Within rVV10, Pd2TeSeS2 (space group P21) (at 4 GPa) is found to have a DOS near EF (about ±0.4 eV) of 0.555 states/eV per atom. Within DFT (PBE), SnHfSiGeO8 (space group I-4m2) is found to have an electron effective mass m* of 0.39 mₑ. Zn2SeTe (space group P3m1) was studied in DFT (PBEsol) (remark: without LO-TO splitting), where its highest Γ-point phonon frequency equals 212 cm⁻¹. Ba2YInSe5 (space group Cmc21) was studied in optB88-vdW, where its calculated direct gap Eg,dir equals 1.167 eV. Experimentally, Ba2YInSe5 (Cmc21) has a band gap of 2.31 eV (powder, diffuse reflectance). Within DFT (PBE), Zr3Ge3N8 (space group R3) is found to have a V/N of 14 Å3/atom. Within MACE-MPA-0 (machine-learned potential), MgZnAl4O8 (space group F-43m) is found to have a V/N of 10 Å3/atom. Within DFT (PBEsol), CsGeIBr2 (space group P4/mmm) (remark: doubtful: it includes the strain energy of another functional's geometry) is found to have a formation enthalpy of -1.2 eV/atom. Within hybrid DFT (HSE06), rock-salt LiCl (-2% biaxial strain in the (001) plane) is found to have a calculated direct gap Eg,dir of 8.087 eV. As measured, unstrained LiCl (Fm-3m) has a band gap of 9.5 eV (approximate, exciton absorption not clearly separated, optical absorption).